Calculated properties

Cu2TlAlSe2S2 (space group P1) by PBEsol → volume 21.4 Å³ per atom
BeAu2SnS4 (space group I-4) by optB88-vdW → volume 21.3 Å³ per atom
AtBr3 (space group Cmc21) by rev-vdW-DF2 → volume 36.5 Å³ per atom
B-type Sc2O3 (space group C2/m) by HSE12s → volume 10.9 Å³ per atom [measured: Sc2O3 (Ia-3): volume 11.80 Å³/atom (diffraction)]
Bi2O2S (space group P-3m1), (0001)-plane biaxial strain: -2% by PBEsol → volume 17.9 Å³ per atom
CsBi2F7 (space group Cmmm) by PBEsol → volume 19.5 Å³ per atom
Cu2HgPbS4 (space group I-42m), (001)-plane biaxial strain: +2% by WC → volume 22.3 Å³ per atom
Cr4Ga (space group I4/m) by r2SCAN → volume 11.8 Å³ per atom